Calculated properties

cubic GaV₄Se₈ was studied in LAK, where its net magnetic moment equals 0.39 μB per atom. Experiment gives GaV4Se8 (rhombohedral distorted lacunar spinel, R3m) a saturation moment per atom of 0.06538 μB (1.8 K, SQUID magnetometry).
Within vdW-DF-cx, MnPS₃ (manganese thiophosphate) in C2/m, monoclinic (remark: in its own antiferromagnetic order) is found to have a net magnetic moment of 0.00 μB per atom.
Within PBEsol, EuZn₂P₂ in P-3m1, trigonal is found to have a net magnetic moment of 1.40 μB per atom. As measured, EuZn2P2 (P-3m1) has a saturation moment per atom of 1.36 μB (trigonal CaAl2Si2-type, single crystal, 2 K, SQUID magnetisation isotherm).
Within PBE, ZrAu₂ in I4/mmm, tetragonal is found to have a net magnetic moment of 0.04 μB per atom.